According to PBEsol, Sn2Ge5C (P3m1) has a lattice constant a of 3.968 Å, a lattice constant c of 13.34 Å, a density of 5.593 g/cm³ and a mean distance to the nearest neighbour of 2.379 Å.

According to LDA (VWN), L12 Pt3Sn has a theoretical band gap of 0.00 eV.

According to HSE06, BaSrScNbO6 (P4/nmm) has a theoretical smallest direct gap of 1.917 eV.

At the r2SCAN level, orthorhombic indium monosulfide (Pnnm) (starting from orthorhombic Pnnm) (remark: doubtful: it relaxed to a cell whose proportions differ from the given one's by over 8%) shows a volume of 24.8 Å³/atom. As measured, it has a volume of 23.29 Å³/atom (diffraction).

According to PBEsol0, ordered Cs0.5Li0.5PbCl3 (P4/mmm) (under 3 GPa pressure) has a theoretical band gap of 3.56 eV.

According to PBE, ordered Mg0.5Cd0.5S (R-3m) (+1.5% equibiaxial strain in (0001)) has a hole mass (harmonic mean over directions) of 0.707 m_e, an energy relative to the unstrained cell of 3.420 meV/atom and a mean in-plane stress, positive in tension of 2.012 GPa.

According to r2SCAN, MoSn2 (P6_422) has a hole mass (harmonic mean over directions) of 0.753 m_e.

At the PET-OMat-S (machine-learned potential) level, ordered Hf0.5Ti0.5N (C2/m) shows a volume of 10.8 Å³/atom.

At the rev-vdW-DF2 level, HfSSe (P3m1) shows a lowest optical phonon at the zone centre (negative if imaginary) of 106.8 cm⁻¹.

According to PET-OMAD-S (machine-learned potential), PtPd3Ge2Si2 (Pm) has a volume of 15.3 Å³/atom.

According to PBEsol, CoNiGeSi (Pm) (uniaxial [001] strain of +2%, laterally clamped) has a density of states within about 0.2 eV of the Fermi level of 0.377 states/eV per atom, an energy relative to the unstrained cell of 4.035 meV/atom and a uniaxial stress, positive in tension of 5.149 GPa.

According to PBE, YScAlN3 (I4mm) has a volume of 12.0 Å³/atom.